EAM (force field) run on Pt3Ag5 [R-3m] finished: lowest optical phonon frequency at Γ (imaginary shown as negative) = 67.75 1/cm
DFT-PBEsol run on Fr2 I6 Mn1 [Fm-3m, no. 225] finished: G_VRH = 4.98 GPa, Hill-averaged Young's modulus = 12.77 GPa, elastic stiffness c11 = 13.30 GPa, elastic stiffness c12 = 8.03 GPa, elastic stiffness c44 = 7.61 GPa, highest phonon frequency at q = 0 for the cell used in the calculation = 207.9 1/cm
DFT-PBEsol run on Al1 In2 N3 [P-3m1, no. 164], (0001)-plane biaxial strain: +2.4% (remark: without LO-TO splitting) finished: maximum zone-center phonon frequency (no LO-TO splitting) = 573 1/cm
B3LYP run on Al1 Ga1 O4 Pb1 [P4/nbm, no. 125] (remark: without LO-TO splitting) finished: maximum zone-center phonon frequency (no LO-TO splitting) = 783 1/cm
DFT-HSE06 run on Al1 Ca1 Li2 S4 [I-42m, no. 121] finished: computed bandgap = 0.00 eV
DFT-r2SCAN run on Be1 Mg1 S4 Zn2 [P-42m, no. 111] finished: harmonic average of the effective mass of holes over crystal directions = 0.555 m_e, highest phonon frequency at q = 0 for the cell used in the calculation = 482.4 1/cm, mixing energy relative to BeZn3S4 and BeMg3S4 in the P-43m structure = 8.390 meV/atom
revTPSS run on B2 ruthenium aluminide finished: electronic density of states near the Fermi level (within about 0.4 eV) = 0.774 states/eV per atom
EAM (force field) run on Mo3Co3Al2 [R32], at 12 GPa (remark: without LO-TO splitting) finished: maximum zone-center phonon frequency (no LO-TO splitting) = 353 1/cm
DFT-r2SCAN run on Pd1 Pt7 Si4 [I-42m, no. 121] finished: E_f = -0.76 eV per atom
MACE-MPA-0 (machine-learned potential) run on Ru1 V5 [Cmmm, no. 65] finished: E_f = -0.22 eV per atom
BEEF-vdW run on Ga6AsP2Sb3 [C2/m], on the lattice of In6AsP2Sb3 finished: electronic density of states near the Fermi level (within about 0.4 eV) = 0.480 states/eV per atom
rSCAN run on Mn1 Pt1 [Pm-3m, no. 221], at the lattice parameters of NiMn finished: electronic density of states near the Fermi level (within about 0.2 eV) = 0.449 states/eV per atom, average Fermi velocity = 6.932 10⁵ m/s, spin polarization near EF = -45.15 %, maximum spin magnetic moment on a single atom = 3.913 Bohr magnetons [experimental value: unstrained Mn1 Pt1 (P4/mmm): ordered moment = 4.3 μB (powder, for Mn, 295 K, neutron diffraction)]
DFT-PBEsol run on Cs2 H4 Mg1 [I4/mmm, no. 139], uniaxial strain ε = -1.6% along [100] finished: volume = 18.5 A^3/atom [experimental value: unstrained Cs2 H4 Mg1 (Pnma): volume = 23.59 Å³/atom (diffraction)]
DFT-HSE06 run on Ag4 Cu1 Rh1 [I422, no. 97], at the lattice parameters of Mg4RhCu finished: electronic density of states near the Fermi level (within about 0.2 eV) = 0.273 states/eV per atom
DFT-PBEsol run on Ca1 Ge1 Ru3 Sn1 [P-6m2, no. 187] (remark: without LO-TO splitting) finished: maximum zone-center phonon frequency (no LO-TO splitting) = 285 1/cm
DFT-HSE06 run on Tl2SCl6 [Immm] finished: volume = 27.5 A^3/atom